DFT results

Calculations on wurtzite GaAs with GFN1-xTB (tight binding) yield a C44 of 23.49 GPa, a Voigt-Reuss-Hill Poisson ratio ν_VRH of 0.272, an empirical Vickers hardness estimate of 4.458 GPa, a longitudinal wave speed cL in a polycrystal of 4.345 km/s, an aggregate shear-wave velocity VS of 2.432 km/s and a Debye temperature (elastic) of 279.2 K. Measurements on GaAs (F-43m) find a Poisson's ratio of 0.24, a Knoop hardness of 7.5 GPa, a longitudinal speed of sound of 5.24 km/s, a transverse speed of sound of 3.35 km/s (300 K) and a Debye temperature of 358 K (single crystal, 200 K, calorimetric).
With PBE, we obtain for FeB-type TiSi [Pnma, no. 62] (ε = +2% along [100], all other strain components zero) an average nearest-neighbor distance of 2.494 angstrom, a minimum first-shell coordination distance d_min of Si of 2.413 angstrom and a maximum first-shell Si–neighbour separation r_max of 2.801 angstrom.
With PET-OMat-S (machine-learned potential), we obtain for titanium niobium nitride (TiNb6N7) [R-3m, no. 166] a volume per atom of 10.8 Å³/atom.
Calculations on magnesium mercury sulfide (MgHgS2) [R3m, no. 160] (-1.6% uniaxial strain parallel to [11-20]) with PBE+D3 yield a volume per atom of 24.3 Å³/atom.
With PBE, we obtain for TiNi [Pmma] (at 9 GPa) a DOS within ~0.4 eV of EF of 1.030 states/eV per atom.
Calculations on a 2D sheet of BiSb3S6 with PBEsol yield an average nearest-neighbor distance of 2.652 angstrom, an out-of-plane distance between the outermost atoms of 6.523 angstrom, a unit-cell parameter a of 3.888 angstrom, a b-axis lattice constant of 6.794 angstrom and an avg. 1NN shell distance (S site) of 2.783 angstrom.
Calculations on RuCuAl2 [P4/mmm] with TPSS (remark: doubtful: it includes the strain energy of another functional's geometry) yield a formation energy of -0.51 eV per atom.
With PBE+D3(BJ), we obtain for Mo2S3Se [Pmn2_1, no. 31] a formation energy of -0.93 eV per atom.
Calculations on the Fe-Ga compound Fe2Ga [Cmmm, no. 65] with PBE yield a DOS within ~0.4 eV of EF of 0.731 states/eV per atom and a maximum atom-resolved spin moment of 2.124 Bohr magnetons.
With PBE+SOC, we obtain for cubic perovskite MoBaO3 a DOS within ~0.2 eV of EF of 0.399 states/eV per atom.
With r2SCAN, we obtain for titanium zirconium tantalum silicide (TiZr2TaSi4) [Pmm2, no. 25] (remark: doubtful: it includes the strain energy of another functional's geometry) a formation energy of -0.45 eV per atom.
With PBEsol, we obtain for L12 PtFe3 [Pm-3m, no. 221] a Debye temperature (elastic) of 321.2 K.
Calculations on zirconium chloride (ZrCl4) [P2/c, no. 13] with GLLB-SC (remark: doubtful) yield a reciprocal of the direction-averaged inverse hole effective mass of 1.938 mₑ.
With PBE+D3(BJ), we obtain for hexagonal LaBr3 [P63/m] a theoretical direct gap Eg,dir of 3.266 eV. Experiment gives it an optical gap of 5.4 eV (10 K, synchrotron luminescence excitation spectra).
Calculations on Ba2Ru2N3F3 [Fmm2] with LDA (remark: doubtful: it includes the strain energy of another functional's geometry) yield a formation energy of -1.52 eV per atom.
With PBE, we obtain for strontium bismuth niobium oxide (Sr2BiNbO6) [P4/mmm, no. 123] a DOS within ~0.2 eV of EF of 0.128 states/eV per atom.
With AM05, we obtain for Cd6S4SeTe [P3m1, no. 156] a volume per atom of 27.1 Å³/atom.
Calculations on NaB2VO6 [Pmn2_1, no. 31] with r2SCAN yield a maximum atom-resolved spin moment of 0.000 Bohr magnetons.
Calculations on barium scandium indium silicide (BaScInSi2) [Cmmm, no. 65] (under biaxial strain of -2.4% in the (001) plane) with LDA yield a DOS within ~0.2 eV of EF of 0.580 states/eV per atom.
With LDA, we obtain for IrAsS [Pmn2_1, no. 31] a theoretical direct gap Eg,dir of 1.427 eV.
With LDA, we obtain for zinc-blende ZnS a B0 of 83 GPa. In experiments on it, the bulk modulus is 76.6 GPa (β).
Calculations on lanthanum yttrium aluminum oxide (La2YAl3O9) [Cmmm, no. 65] with MACE-MPA-0 (machine-learned potential) (remark: without LO-TO splitting) yield a highest optical phonon frequency at Γ of 733 cm-1.
Calculations on GeSi3C3Sn [P3m1, no. 156] (at 6 GPa) with PBEsol yield a DOS within ~0.2 eV of EF of 0.229 states/eV per atom.
With PBE, we obtain for hafnium titanium nitride (Hf2TiN3) [P-3m1, no. 164] (under biaxial strain of +3% in the (0001) plane) a strain perpendicular to the (0001) plane of -2.167 %.
Calculations on YHF [F-43m, no. 216] (at the lattice parameters of ScHF) with rSCAN yield a DOS within ~0.2 eV of EF of 0.329 states/eV per atom and a mean magnitude of the group velocity on the Fermi surface of 5.149 10⁵ m/s.
With LDA, we obtain for Al4Se3S [P3m1, no. 156] (remark: doubtful: it includes the strain energy of another functional's geometry) a formation energy of -0.77 eV per atom.
Calculations on yttrium lutetium scandium oxide (Y2LuScO6) [R3, no. 146] (R3 chemical order, 50% hetero-pairs) with SevenNet-l3i5 (machine-learned potential) yield a volume per atom of 13.8 Å³/atom.
Calculations on WMo2ReS8 [P-6m2] with PBE+D3(BJ) yield a DOS within ~0.4 eV of EF of 0.252 states/eV per atom.
Calculations on cobalt platinum silicide (CoPt3Si4) [Pm, no. 6] with r2SCAN (remark: doubtful: it includes the strain energy of another functional's geometry) yield a formation energy of -0.65 eV per atom.
With GFN1-xTB (tight binding), we obtain for W3MoS8 [Imm2] (+2% biaxial strain in the (010) plane, other dimensions held) a me* of 0.70 mₑ.
With rSCAN, we obtain for Ta2WCo9 [P-3m1] (remark: doubtful: it includes the strain energy of another functional's geometry) a formation energy of -0.01 eV per atom.
With PBE, we obtain for β-Co a DOS within ~0.2 eV of EF of 1.192 states/eV per atom, a mean magnitude of the group velocity on the Fermi surface of 3.672 10⁵ m/s, a near-EF spin polarization of -74.49 %, an isotropic shear modulus μ (Hill approximation) of 101.7 GPa, a Hill Young's modulus EH of 263.5 GPa and a C11 of 294.4 GPa. Experimentally, it has a Young's modulus of 199.7 GPa (β (fcc), 298 K) and a C11 of 225 GPa (298 K). Experimentally, Co (P63/mmc) has a shear modulus of 76.3 GPa.